{"compound": "Zn0.875Cd0.125Se0.875Te0.125/HgxZn1−xSe (x = 0.1875) heterojunction, pseudomorphic on GaAs(001)", "method": "HSE06 with spin–orbit coupling", "conduction-band offset (Hg0.1875Zn0.8125Se minus Zn0.875Cd0.125Se0.875Te0.125) [eV]": -0.358, "valence-band offset (Zn0.875Cd0.125Se0.875Te0.125 minus Hg0.1875Zn0.8125Se) [eV]": 0.131, "calculated E_g(Zn0.875Cd0.125Se0.875Te0.125) [eV]": 1.89, "calculated E_g(Hg0.1875Zn0.8125Se) [eV]": 1.66}
{"compound": "film of NbSi2(0001) (P6222) on Rb2SnCl6(111) (Fm-3m)", "method": "r2SCAN+rVV10 with HSE06 band edges", "remark": "this method failed a lab check: a barrier's change between two metals on one substrate", "n-type barrier height [eV]": 0.235, "p-type barrier height [eV]": 3.54}
{"compound": "Ga4GeO8(001) (C2/m) covered by ZnTe(110) (F-43m)", "method": "r2SCAN+rVV10 with HSE06 band edges", "valence-band offset (ZnTe minus Ga4GeO8) [eV]": 3.16, "conduction-band offset (ZnTe minus Ga4GeO8) [eV]": 0.944}
{"compound": "Ti5Ge3 on SiGe(001)", "method": "r2SCAN with HSE06 band edges", "n-type barrier height [eV]": 0.569, "p-type barrier height [eV]": 0.466}
{"compound": "P4/nbm BaAl2Te4(100) on P63/mmc MoSe2(0001)", "method": "r2SCAN+rVV10 with HSE06 band edges", "valence-band offset (BaAl2Te4 minus MoSe2) [eV]": -0.428, "conduction-band offset (BaAl2Te4 minus MoSe2) [eV]": 0.182}
{"compound": "Ti2AlC on InP(001)", "method": "r²SCAN", "interfacial energy γ [J m⁻²]": -0.318}
{"compound": "MnLaSi2", "space_group": "Cmcm", "method": "r²SCAN", "magnetic moment per atom [μB per atom]": 0.0, "experiment": "saturation moment per atom 0.45 μB (powder, 4.2 K, magnetisation extrapolated to infinite field)"}
{"compound": "Pd5B2(201) (C2/c)/TaN(100) (Fm-3m) interface", "method": "r2SCAN+rVV10", "work of separation W_sep [J m⁻²]": 2.52, "d_min (film–substrate) [Å]": 2.32, "work function of Pd5B2 minus that of TaN [eV]": 1.75}
{"compound": "P63/mmc Re(0001) on I4/mmm Sr2TiO4(001), fit 2", "method": "r2SCAN+rVV10 with HSE06 band edges", "remark": "this method failed a lab check: a barrier's change between two metals on one substrate", "n-type barrier height [eV]": 0.231, "p-type barrier height [eV]": 3.30}
{"compound": "a-Al2O3–ScSi interface", "method": "r²SCAN", "remark": "a learned potential made the glass", "work function of the separated electrode [eV]": 3.05, "ideal work of separation with unrelaxed surfaces [J m⁻²]": 2.22}
{"compound": "SrTiO3(100) (Pm-3m) covered by HfPdSn(100) (F-43m)", "method": "r2SCAN+rVV10 with HSE06 band edges", "valence-band offset (HfPdSn minus SrTiO3) [eV]": 3.24, "conduction-band offset (HfPdSn minus SrTiO3) [eV]": 0.482}
{"compound": "InSe(0001) (P63/mmc)/Sr3P2O8(0001) (R-3m) interface", "method": "r2SCAN+rVV10", "work of separation W_sep [J m⁻²]": 0.264, "d_min (film–substrate) [Å]": 3.26, "interface dipole barrier [eV]": 0.348}
{"compound": "Ta2C(10-10) (P-3m1)/LaP(100) (Fm-3m) interface", "method": "r2SCAN+rVV10", "d_min (film–substrate) [Å]": 2.50, "interface dipole barrier [eV]": 0.802}
{"compound": "film of TiN(100) (Fm-3m) on AgInSe2(110) (I-42d)", "method": "r2SCAN+rVV10 with HSE06 band edges", "remark": "this method failed a lab check: a barrier's change between two metals on one substrate", "n-type barrier height [eV]": 0.0618, "p-type barrier height [eV]": 0.821}
{"compound": "film of Cu(110) (Fm-3m) on Lu2WO6(100) (P2/c), coincidence cell 3", "method": "r2SCAN+rVV10 with HSE06 band edges", "remark": "this method failed a lab check: a barrier's change between two metals on one substrate", "n-type barrier height [eV]": 0.655, "p-type barrier height [eV]": 4.09}
{"compound": "Ge2ON2(100) (Cmc21) covered by LuNbO4(110) (C2/c)", "method": "r2SCAN+rVV10 with HSE06 band edges", "valence-band offset (LuNbO4 minus Ge2ON2) [eV]": -0.487, "conduction-band offset (LuNbO4 minus Ge2ON2) [eV]": 0.257}
{"compound": "F-43m GaP(110) on C2/m MgV2O6(001)", "method": "r2SCAN+rVV10 with HSE06 band edges", "valence-band offset (GaP minus MgV2O6) [eV]": 2.38, "conduction-band offset (GaP minus MgV2O6) [eV]": 0.611}
{"compound": "Pb on GaSb(110)", "method": "r2SCAN with HSE06 band edges", "remark": "this method failed a lab check: a barrier's change between two contacts on one III–V crystal; this method failed a lab check: a barrier's change between two nitrides or other such compounds on Si or Ge", "n-type barrier height [eV]": 0.523, "p-type barrier height [eV]": 0.0141}
{"compound": "P-6m2 WC(10-10) on P-3m1 Ge2Sb2Te5(0001), fit 2", "method": "r2SCAN+rVV10 with HSE06 band edges", "remark": "this method failed a lab check: a barrier's change between two metals on one substrate", "n-type barrier height [eV]": 0.121, "p-type barrier height [eV]": 0.212}
{"compound": "Fm-3m Rh(100) on P-3m1 Ho2O2Se(01-11)", "method": "r2SCAN+rVV10 with HSE06 band edges", "remark": "this method failed a lab check: a barrier's change between two metals on one substrate; 4f levels left out", "n-type barrier height [eV]": 1.45, "p-type barrier height [eV]": 1.52}
{"compound": "Nb(110) (Im-3m)/BaTiSi3O9(0001) (P-6c2) interface", "method": "r2SCAN+rVV10", "d_min (film–substrate) [Å]": 2.12, "interface dipole barrier [eV]": -0.212}
{"compound": "Ge1−xSnx (x = 0.125)/Si0.21875Ge0.6875Sn0.09375 heterojunction, pseudomorphic on Si0.5Ge0.5(001)", "method": "HSE06 with spin–orbit coupling", "valence-band offset (Ge0.875Sn0.125 minus Si0.21875Ge0.6875Sn0.09375) [eV]": 0.250, "calculated E_g(Si0.21875Ge0.6875Sn0.09375) [eV]": 0.531}
{"compound": "Bi2MgO6(101) (P42/mnm) covered by Si2N2O(100) (Cmc21)", "method": "r2SCAN+rVV10 with HSE06 band edges", "valence-band offset (Si2N2O minus Bi2MgO6) [eV]": 0.228, "conduction-band offset (Si2N2O minus Bi2MgO6) [eV]": 5.81}
{"compound": "a-HfO2–Hf3Lu interface", "method": "r²SCAN", "remark": "a learned potential made the glass; this method failed a lab check: effective work function on HfO₂", "Φ_m,eff [eV]": 3.40}